First-principles data

compound; space group; case; method; result; expt.
FeCo2PtNi4; P-4m2; -; MACE-MPA-0 (machine-learned potential); lowest q = 0 optical phonon frequency ν_opt (minus sign if imaginary) 118.4 1/cm; -
Al2Co; P-3m1; -; DFT-PBEsol; lowest q = 0 optical phonon frequency ν_opt (minus sign if imaginary) 66.30 1/cm; -
Cu2CaP2; I4/mmm; in the unit cell of CaPd2P2; DFT-PBEsol; lowest q = 0 optical phonon frequency ν_opt (minus sign if imaginary) -77.03 1/cm; -
AlAgNiRu; F-43m; -; SevenNet-0 (machine-learned potential); lowest q = 0 optical phonon frequency ν_opt (minus sign if imaginary) 109.1 1/cm; -
ordered AlP0.5As0.5; R3m; under biaxial strain of -1.2% in the (0001) plane; DFT-PBE; lowest q = 0 optical phonon frequency ν_opt (minus sign if imaginary) 91.23 1/cm; -
hexagonal InN; -; under biaxial strain of +1.5% in the (0001) plane; PET-OMAD-S (machine-learned potential); lowest q = 0 optical phonon frequency ν_opt (minus sign if imaginary) 80.73 1/cm; -
CaPbO2; Pmma; -; MACE-MPA-0 (machine-learned potential); lowest q = 0 optical phonon frequency ν_opt (minus sign if imaginary) 64.27 1/cm; -
V2Na2O3S3; R3m; -; SevenNet-l3i5 (machine-learned potential); lowest q = 0 optical phonon frequency ν_opt (minus sign if imaginary) -138.3 1/cm; -
InScAl2N4; P3m1; -; DFT-PBE; lowest q = 0 optical phonon frequency ν_opt (minus sign if imaginary) 84.02 1/cm; -
GeS; -; two-dimensional structure; SevenNet-0 (machine-learned potential); lowest q = 0 optical phonon frequency ν_opt (minus sign if imaginary) 59.09 1/cm; -
AlLiBr4; P-4m2; -; PBE+D3(BJ); lowest q = 0 optical phonon frequency ν_opt (minus sign if imaginary) 10.13 1/cm; -
InOBr; Pmmn; +3% uniaxial strain along [010]; vdW-DF-cx; lowest q = 0 optical phonon frequency ν_opt (minus sign if imaginary) 48.53 1/cm; -
Pd2EuAs2; P4/mmm; -; PET-OMat-S (machine-learned potential); lowest q = 0 optical phonon frequency ν_opt (minus sign if imaginary) 79.82 1/cm; -
PtSe2; -; two-dimensional structure; GFN1-xTB (tight binding); lowest q = 0 optical phonon frequency ν_opt (minus sign if imaginary) 145.4 1/cm; -
TiO2; I41/amd; on the lattice of HfO2; DFT-PBE; "lowest q = 0 optical phonon frequency ν_opt (minus sign if imaginary) -296.1 1/cm; average high-frequency dielectric constant 7.210; directionally averaged long-wavelength refractive index 2.685"; "unstrained TiO2 (P42/mnm): electronic permittivity = 6.34 (average over crystal directions); unstrained TiO2 (phase not stated): refractive index = 2.71 (average index)"
ordered Hg0.5Cd0.5Se; P3m1; shear strain of +4.5% between the [1-100] and [0001] directions; Stillinger-Weber (force field); lowest q = 0 optical phonon frequency ν_opt (minus sign if imaginary) 58.28 1/cm; -
Ca2SbVO6; P21/c; -; CHGNet 0.3.0 (machine-learned potential); lowest q = 0 optical phonon frequency ν_opt (minus sign if imaginary) 100.9 1/cm; -
AlGaIn2O6; P-6m2; at 4 GPa; DFT (r2SCAN); lowest q = 0 optical phonon frequency ν_opt (minus sign if imaginary) 92.97 1/cm; -
Cs2SiF6; Fm-3m; at 5 GPa; DFT-PBEsol; "lowest q = 0 optical phonon frequency ν_opt (minus sign if imaginary) 89.40 1/cm; average high-frequency dielectric constant 2.250; directionally averaged long-wavelength refractive index 1.500; n_e − n_o 0.000"; Cs2SiF6 (cubic, Fm-3m) at ambient pressure: refractive index = 1.391 (at 589 nm)
NiPdPtFe; Pmmm; -; DFT-PBE; lowest q = 0 optical phonon frequency ν_opt (minus sign if imaginary) 111.4 1/cm; -
chalcopyrite ZnSiAs2; -; under biaxial strain of -1% in the (001) plane; DFT-PBEsol; lowest q = 0 optical phonon frequency ν_opt (minus sign if imaginary) 69.77 1/cm; -
Sb2Te3; -; two-dimensional structure; DFT-PBE; lowest q = 0 optical phonon frequency ν_opt (minus sign if imaginary) 44.55 1/cm; -
NiCl2; -; two-dimensional structure; DFT-PBE; lowest q = 0 optical phonon frequency ν_opt (minus sign if imaginary) 163.9 1/cm; -
ordered Sn0.625Si0.375; P3m1; -; GFN1-xTB (tight binding); lowest q = 0 optical phonon frequency ν_opt (minus sign if imaginary) 12.27 1/cm; -
Sn3TiO6; P4/mmm; -; SevenNet-l3i5 (machine-learned potential); lowest q = 0 optical phonon frequency ν_opt (minus sign if imaginary) -219.6 1/cm; -
BiInAgNi2; P3m1; -; SevenNet-0 (machine-learned potential); lowest q = 0 optical phonon frequency ν_opt (minus sign if imaginary) 54.65 1/cm; -
Si; Ia-3; under biaxial strain of +1% in the (001) plane; SCC-DFTB (tight binding); lowest q = 0 optical phonon frequency ν_opt (minus sign if imaginary) 171.7 1/cm; -
ordered Ge0.75Si0.25; P-6m2; uniaxially strained by +1% along [0001]; Tersoff (force field); lowest q = 0 optical phonon frequency ν_opt (minus sign if imaginary) 77.02 1/cm; -
ordered Si0.75Sn0.25; P-4m2; under biaxial strain of -1.6% in the (001) plane; DFT (LDA); lowest q = 0 optical phonon frequency ν_opt (minus sign if imaginary) 85.94 1/cm; -
Pb5C4Ge; R3m; -; PET-OMAD-S (machine-learned potential); lowest q = 0 optical phonon frequency ν_opt (minus sign if imaginary) 23.10 1/cm; -
SrTiSi2; Pmc21; -; DFT-PBE; lowest q = 0 optical phonon frequency ν_opt (minus sign if imaginary) 79.87 1/cm; -
TiGe2O6; C222; in the unit cell of TiSi2O6; DFT-PBE; "lowest q = 0 optical phonon frequency ν_opt (minus sign if imaginary) -169.4 1/cm; average high-frequency dielectric constant 3.002"; -